First-principles data

Crystal, Space group, measured, Theory, Elastic-constant Debye temperature TD [K]
MgCd2HgSe4, I-42m, -, DFT (PBEsol), 178.8
Y4NS3, "Cmmm, orthorhombic", -, DFT (PBEsol), 458.4
TaPd, "P4/mmm, tetragonal", -, HSE06 hybrid DFT, 299.0
LaMnNbO6, "P312, trigonal", -, DFT (PBEsol), 447.1
Zr2PtRuSi2, "Pmn2_1, orthorhombic", -, DFT (PBEsol), 444.7
Mg2Y, "I4/mmm, tetragonal", -, DFT (PBEsol), 301.0
PbTiO3, "P2_1/m, monoclinic", "PbTiO3 (P4mm): Debye temperature = 337 K (polycrystal, calorimetric, specific heat)", r2SCAN meta-GGA, 306.8
PdSb2, "Pnnm, orthorhombic", -, WC, 221.9